Calculated properties

With PBEsol, we obtain for Ni₄SiGe₃ (Pm) (+2% strain along the [010] axis, no transverse cell relaxation) a density of states within about 0.2 eV of the Fermi energy of 0.280 states/eV per atom, an energy relative to the unstrained structure of 3.445 meV per atom and a longitudinal stress in uniaxial tension (+) or compression (−) of 4.143 GPa. Calculations on LaRu3Si2 (P6/mmm) with PET-OMat-S (machine-learned potential) (remark: doubtful: it relaxed to a cell whose proportions differ from the given one's by over 8%) yield a volume of 17 Å³/atom. In the lab, LaRu3Si2 (P63/m) shows a volume of 16.55 Å³/atom (diffraction).